Simulation summary

| Crystal | Space group | experimental value | Method | Volume [Å³/atom] |
|---|---|---|---|---|
| rhombohedral Ru₃NiLi₂Si₂ | No. 166 | - | r2SCAN | 11.9 |
| tetragonal TaCu₂NaSe₄ | No. 111 | - | r²SCAN+rVV10 | 26.8 |
| cubic TlMgH₃ | No. 221 | - | r2SCAN | 13.0 |
| monoclinic Y₆B₇F₆ | No. 12 | - | r²SCAN+rVV10 | 12.8 |
| LiH | Fm-3m | volume 8.45 Å³/atom (diffraction) | r²SCAN+rVV10 | 8.0 |
| rhombohedral HfCl | No. 166 | - | rev-vdW-DF2 | 21.7 |
| orthorhombic AgTlS | No. 62 | - | r²SCAN+rVV10 | 22.2 |
| monoclinic Mg₂SrTeO₆ | No. 12 | - | r2SCAN | 14.1 |
| orthorhombic GaZn₂SbN₄ | No. 33 | - | r2SCAN | 12.4 |
| orthorhombic TiBaO₃ | No. 36 | TiBaO3 (R3m): volume 12.84 Å³/atom (diffraction) | r2SCAN | 13.0 |
| Pd2ZrIn | Fm-3m | - | r2SCAN | 17.8 |
| trigonal Pb₂NbTi₃C₂ | No. 156 | - | r2SCAN | 15.8 |
| cubic Nb₄C₃ | No. 221 | - | r²SCAN+rVV10 | 12.5 |
| monoclinic Be₂KBr₃Cl₂ | No. 5 | - | PBEsol | 25.7 |
| orthorhombic ThP₂O₇ | No. 19 | - | r2SCAN | 17.4 |
| tetragonal PrN₂ | No. 139 | - | r2SCAN | 13.9 |